At the r²SCAN level, cubic ZnIn2S4 (Fd-3m) shows a volume of 21.5 Å³ per atom. When it is measured, the volume is 21.21 Å³/atom (diffraction).
At the r²SCAN+U level, PtFeO4 (Cmmm) shows a shear modulus of 84 GPa and a Young's modulus of 221 GPa.
At the linear response in PBEsol level, V3Ti2C5 (C2/m) shows an electron-phonon coupling λ of 0.62.
According to r²SCAN, FeCa2O4 (Cmce) has an energy of formation of -2.55 eV per atom.
According to r²SCAN+rVV10, MnBaS2 (0 2 1) (Pnma) has a surface energy of 0.80 J/m².
According to r²SCAN, Mn2AgZn9 (P4/mmm) has a width of the hyperbolic range of photon energy of 0.00 eV, a chroma C* of 0.0, a lightness L* of 85.5, a redness a* of 0.00, a yellowness b* of 0.0 and a least plasma energy over polarisations of 3.55 eV.
According to r²SCAN, harmonic, CsCl-type ruthenium aluminide (element: Ru) has a root-mean-square displacement of Ru along one axis at 298 K by r2SCAN of 0.059 Å.
At the r²SCAN level, CsNa2AsO4 (I-42m) shows a lattice thermal conductivity along a at 300 K by the Boltzmann equation in r2SCAN of 1.64 W/(m K), a lattice thermal conductivity along b at 300 K by the Boltzmann equation in r2SCAN of 1.64 W/(m K), a lattice thermal conductivity along c at 300 K by the Boltzmann equation in r2SCAN of 1.32 W/(m K), a free path beyond which half of the heat is carried at 300 K by the Boltzmann equation in r2SCAN of 8.2 nm, a mean lattice thermal conductivity with one isotope of each element at 300 K by the Boltzmann equation in r2SCAN of 1.53 W/(m K) and a share of the heat-carrying phonons' scattering that is by four-phonon collisions at 300 K by the Boltzmann equation in r2SCAN of 14.5 %.
According to HSE, NbKS2 (P6_3/mmc) has a calculated least direct gap of 1.65 eV.
At the an optimally tuned hybrid (PBE-based) level, X2 phase yttrium orthosilicate shows a tuned share of exact exchange at short range of 28.4 % and a spread of the Wannier function that it's tuned on of 1.32 Å².
At the r²SCAN level, CdBeGe2P4 (I-4) shows a bulk modulus of 82 GPa.
According to r²SCAN+rVV10, ZnTbKTe3 (0 1 1) (Cmcm) has a surface energy of 0.43 J/m².
According to linear response in r²SCAN, ZnZr2C (Cmcm) has an electron-phonon coupling λ of 0.32.
According to r²SCAN, MgCdSn2As4 (I-4) has an energy of formation of -0.31 eV per atom.
At the AMSET without the carriers' screening of phonons (r²SCAN's bands fitted to HSE06's, with spin-orbit coupling) level, Bi3Se4Br (C2/m) shows a mobility of holes at 600 K by AMSET of 4 cm²/(V s), a peak power factor with holes at 600 K by AMSET of 3.0 μW/(cm K²), a Seebeck coefficient with 10¹⁹ holes per cm³ at 600 K by AMSET of 410 μV/K, a peak figure of merit with holes at 600 K for an assumed lattice of 0.17, a mobility of holes at 600 K by AMSET along the second-best axis of 2 cm²/(V s) and a rate at which polar phonons scatter holes in the pure crystal at 600 K of 353.1 per ps.
According to r²SCAN, the (101) surface of stannite Cu2HgSiTe4 (I-42m) has a surface energy of 0.35 J/m².